tetragonal Ba2Zn2AsSbF2 (P4mm) / LDA / Hill-averaged shear modulus G_H: 26.04 GPa / E_Hill: 68.32 GPa / elastic stiffness coefficient c11: 115.6 GPa / elastic stiffness coefficient c12: 36.56 GPa / elastic stiffness coefficient c13: 45.16 GPa / elastic stiffness coefficient c33: 70.61 GPa
Ga2SnTe4 (C2/m), on the lattice of Ga2GeTe4 / TM / near-Fermi-level density of states (DOS, window half-width ≈ 0.2 eV): 0.332 states/eV per atom
monoclinic CdBe3S2Te2 (Pm) / PBEsol / bulk modulus B: 65 GPa
tetragonal AgCu2 (I4/mmm) / HSE06 / near-Fermi-level density of states (DOS, window half-width ≈ 0.2 eV): 0.228 states/eV per atom
tetragonal SrMg2PtCd (I4mm), on the lattice of SrMg2PtIn / PBEsol / resistivity ρ at 300 K: 15 μΩ-cm
Ni3In (Pm-3m), +2.4% uniaxial strain along [001], other dimensions held / PBEsol / lowest ω_opt(Γ) (< 0 if imaginary): 120.7 1/cm
tetragonal Cs2Na2OI2 (I4/mmm) / PBEsol / elastic stiffness coefficient c44: 1.42 GPa / maximum phonon frequency at Γ (simulation cell): 293.0 1/cm / Poisson's ratio from the Hill-averaged bulk and shear moduli: 0.317
monoclinic Sr2Ni2Ru2Si3Ge (C2), -0.75% biaxial strain in the (001) plane / HSE06 / theoretical band gap: 0.0 eV
tetragonal Ba2CaSiO5 (P-42m) / HSE06+BSE / n at 589 nm including e–h interaction: 1.900
monoclinic Sn5GeSiC (Pm) / PBEsol / V/N: 26 Å^3/atom
rhombohedral Cs2K2ZnBi2 (R-3m) / LDA / elastic stiffness coefficient c13: 5.73 GPa / elastic stiffness coefficient c33: 34.83 GPa / elastic stiffness coefficient c44: 3.70 GPa / Poisson's ratio from the Hill-averaged bulk and shear moduli: 0.309 / polycrystalline longitudinal sound velocity: 2.288 km s⁻¹ / shear sound speed (polycrystalline): 1.202 km s⁻¹
MnRuNiAl (F-43m), +2.25% uniaxial strain along [001], other dimensions held / HSE06 / lowest ω_opt(Γ) (< 0 if imaginary): 193.0 1/cm
monoclinic MnFe2S4 (C2/m) / SevenNet-0 (machine-learned potential) / Debye temperature derived from elastic moduli: 585.6 K
tetragonal Cd3SnSe4 (I-42m) / r2SCAN0 / V/N: 31 Å^3/atom
Zn4Se2STe (Pm) / BEEF-vdW (remark: doubtful: it relaxed to a cell whose proportions differ from the given one's by over 8%) / V/N: 26 Å^3/atom
orthorhombic GaTaO4 (Cmmm), +1% uniaxial strain along [100] / WC / theoretical band gap: 1.9 eV [measured: unstrained GaTaO4 (P2/c): band gap = 4.61 eV (powder, diffuse reflectance)]